| formula | symmetry | system | method | V/N [A^3/atom] | experimental value |
|---|---|---|---|---|---|
| SnGe₃Pb₆ | R3m | - | PBEsol | 34.7 | - |
| Pu | Fddd | +2.4% biaxial strain in the (010) plane | MACE-MPA-0 (machine-learned potential) | 17.9 | unstrained Pu (P21/m): volume = 20.03 Å³/atom (diffraction) |
| monoclinic RbCN | - | at 0.5 GPa | SOGGA | 25.0 | - |
| UCuAs₂ (uranium copper arsenide) | P4/nmm | - | MACE-MPA-0 (machine-learned potential) | 18.7 | - |
| intermetallic Hf₆CoGa₂ | P6̄2m | at 4 GPa | PBEsol | 18.0 | - |
| intermetallic TiCo₂Al₅ | P2/m | - | rMS-RPBEl | 14.0 | - |
| Fe2Cu3Ge | P63/mmc | - | OFR2 | 12.2 | - |
| CsTlIn₂ICl₃ | Pm | - | PBEsol | 36.2 | - |
| Sc₂O₃ (scandium oxide) | P6₃/mmc | - | LC-ωPBE | 12.2 | Sc2O3 (Ia-3): volume = 11.92 Å³/atom (diffraction) |
| intermetallic SrAgAl | P6̄2m | - | PBEsol | 23.9 | - |
| Sn | Cmcm | +1.5% equibiaxial strain in (001) | HSE06 | 38.7 | unstrained Sn (I41/amd): volume = 27.05 Å³/atom (diffraction) |
| C₄H₁₂F₄O₂Se₂Sn₂ | P1̄ | - | r2SCAN+D3(BJ) | 11.8 | - |
| rock-salt CdTe | - | - | AM05 | 27.3 | CdTe (F-43m): volume = 34.01 Å³/atom (diffraction) |
| Fe₂InSi (iron indium silicide) | P4/mmm | ferromagnetic (100) planes stacked antiferromagnetically | r²SCAN | 13.3 | - |
| Ni2SiO4 | Fd-3m | at 20 GPa | MACE-MPA-0 (machine-learned potential) | 9.1 | Ni2SiO4 (Fd-3m) at ambient pressure: volume = 9.30 Å³/atom (296 K, diffraction) |
| MgAuSb (magnesium gold antimonide) | P6₃/mmc | - | r²SCAN | 23.1 | - |